Computed values

Measurements on BiTeI (P3m1) find an electronic permittivity of 19 (in the basal plane). Calculations on BiTeI (space group P3m1) (on the r2SCAN+D4 structure) with r²SCAN yield an electronic permittivity of 10.1. When S2SbTl (P-1) is measured, the electronic permittivity is 10.732 (300 K, refractive index dispersion). With HSE06, we obtain for weissbergite (S2SbTl) (space group P-1, triclinic) an electronic permittivity of 7.43. In experiments on BeO (P63mc), the electronic permittivity is 2.95 (wurtzite). Calculations on wurtzite BeO (space group P63mc) with LDA yield an electronic permittivity of 3.10. Calculations on AsH6NO4 (space group I-42d, tetragonal) (r2SCAN+rVV10 optimized structure) with r²SCAN yield an electronic permittivity of 2.50. Calculations on monoclinic O4WZn with r²SCAN yield an electronic permittivity of 4.85. Measurements on CCaO3 (R-3c) find an electronic permittivity of 2.17 (along c, infrared reflectance). Calculations on calcite (CCaO3) with PBEsol yield an electronic permittivity of 2.80. As measured, ClNa (Fm-3m) has an electronic permittivity of 2.35. Calculations on ClNa with PBE+D3 yield an electronic permittivity of 2.53. With PBE, we obtain for GeLi2O3 (space group Cmc21, orthorhombic) an electronic permittivity of 3.03.